Computed values

monoclinic NaLi2Nb3O6 (Cm) by DFT (r2SCAN) -> formation energy -2.5 eV per atom
Co2AlSi (P4/mmm) by GAM -> density of states within about 0.2 eV of the Fermi energy 0.305 states/eV per atom, average electron speed at the Fermi level 5.412 10⁵ m/s, spin polarization around the Fermi energy 49.54 %, largest on-site spin moment 0.661 μB
SrYAl4 (F-43m), -1% biaxial strain in the (110) plane by OFR2 -> average volume per atom 21 Å³/atom
orthorhombic Y4AsBi2Sb (Cmmm) by hybrid DFT (HSE06) -> average volume per atom 29 Å³/atom
cubic MgIrCuAl (F-43m) by MS2 -> average volume per atom 14 Å³/atom
hexagonal Hf2GaB6 (P6/mmm) by MS2 -> density of states within about 0.2 eV of the Fermi energy 0.174 states/eV per atom
cubic In4Bi3Sb (P-43m) by DFT-PBEsol -> bulk elastic modulus 37 GPa
SC16 gallium arsenide, under uniaxial strain of +2% in the [001] direction by Tersoff (force field) -> E_strain 2.804 meV per atom, axial stress under uniaxial loading (tensile positive) 2.201 GPa
In4NSbPAs (Cm) by optB88-vdW (remark: doubtful: it includes the strain energy of another functional's geometry) -> excess enthalpy over a mechanical mixture of Cm In4NP2As and Cm In4NSb2As -5.214 meV per atom
orthorhombic ScWN3 (Ama2), with the lattice vectors of YWN3 by DFT (r2SCAN) (remark: without LO-TO splitting) -> highest Γ-point phonon frequency 960 cm⁻¹
L12 Pd3Sn, (111) plane strained biaxially by -0.75% by SG4 -> average volume per atom 16 Å³/atom [experiment: unstrained Pd3Sn (Pm-3m): volume = 15.61 Å³/atom (diffraction)]
Sc3Sb2Se (Immm) by hybrid DFT (HSE06) -> ΘD (elastic) 340.7 K
RbTaF6 (Fm-3m), +1% uniaxial strain along [111] by r2SCANh -> theoretical smallest valence-to-conduction band gap at the same k-point 8.289 eV
monoclinic hafnium trisulfide (P21/m) by r2SCANh -> theoretical smallest valence-to-conduction band gap at the same k-point 2.055 eV [experiment: HfS3 (monoclinic ZrSe3-type, P21/m): smallest direct gap = 2.3 eV (nanostructure, UV-vis-NIR absorption)]
Al6WO12 (R-3), at 2 GPa by mBJ -> theoretical smallest valence-to-conduction band gap at the same k-point 4.192 eV
monoclinic Hf2N2AtBr (C2/c) by HSE06+D3(BJ) -> average volume per atom 23 Å³/atom
SrGa2Po4 (I422) by PET-MAD-S 1.6 (machine-learned potential) -> formation energy -0.7 eV per atom
tetragonal KAgAlGaS4 (I-4) by LAK (remark: doubtful: it includes the strain energy of another functional's geometry) -> excess enthalpy over a mechanical mixture of I-42m KAgGa2S4 and I-42m KAgAl2S4 0.373 meV per atom
orthorhombic CaLaCoCu (Amm2), with the lattice vectors of CaLaIrCu by DFT (r2SCAN) -> wavenumber of the lowest-lying optical phonon at the Brillouin zone centre (negative if imaginary) 55.89 cm⁻¹
hexagonal-diamond germanium (P63/mmc), under uniaxial strain of +2% in the [1-100] direction by vdW-DF3-opt2 -> wavenumber of the lowest-lying optical phonon at the Brillouin zone centre (negative if imaginary) 37.52 cm⁻¹
Pt2AgAu (P2/m) by WC -> density of states within about 0.2 eV of the Fermi energy 0.500 states/eV per atom, average electron speed at the Fermi level 6.189 10⁵ m/s
tetragonal VNi (P4/mmm) by rMS-RPBEl -> formation energy -0.2 eV per atom
orthorhombic LaBiAl2O6 (Imm2), +3% [100] uniaxial strain, lateral dimensions fixed by DFT-PBEsol -> E_strain 10.04 meV per atom, axial stress under uniaxial loading (tensile positive) 9.552 GPa
tetragonal W5NbAl2 (P-4m2) by mBEEF -> density of states within about 0.2 eV of the Fermi energy 0.279 states/eV per atom
CdCN2 (R-3m) by DFT (r2SCAN) -> a-axis length 3.556 Å, lattice constant c 14.58 Å, calculated density 4.755 g/cc, mean nearest-neighbor separation 1.517 Å, mean interatomic distance between cadmium and its 6 nearest neighbouring atoms 2.378 Å [experiment: a = 3.532, c = 14.555 Å (diffraction)]
In5NP4 (R3m), -3% uniaxial strain along [0001] by hybrid DFT (HSE06) -> theoretical band gap Eg 0.2 eV
Ca2BiSbO6 (R-3) by DFT-PBEsol -> Voigt–Reuss–Hill shear modulus 59.91 GPa, isotropic Young's modulus in the Voigt–Reuss–Hill (VRH) scheme 155.1 GPa, second-order elastic constant C11 235.7 GPa, second-order elastic constant C12 108.1 GPa, second-order elastic constant C13 74.59 GPa, second-order elastic constant C33 169.2 GPa
monoclinic La6SbPSe4 (C2/m) by hybrid DFT (HSE06) -> density of states within about 0.4 eV of the Fermi energy 0.378 states/eV per atom
triclinic In3GaS2Se4 (P1) by DFT-PBEsol -> Voigt–Reuss–Hill shear modulus 14.58 GPa, isotropic Young's modulus in the Voigt–Reuss–Hill (VRH) scheme 36.74 GPa, highest zone-center phonon frequency of the computed cell 364.7 cm⁻¹, excess enthalpy over a mechanical mixture of Imm2 Ga2SSe2 and Imm2 In2SSe2 2.122 meV per atom, polycrystalline Poisson's ratio ν (Hill average) 0.260, speed of sound (longitudinal, polycrystalline) 3.013 km/s
MgY2HfO6 (R-3) by DFT (LDA) (remark: doubtful: it includes the strain energy of another functional's geometry) -> formation energy -3.7 eV per atom
tetragonal Y4Ti4Si3Ge (I4mm) by DFT-PBEsol -> average volume per atom 20 Å³/atom
CoNi2Ag (R-3m) by DFT-PBEsol -> average volume per atom 12 Å³/atom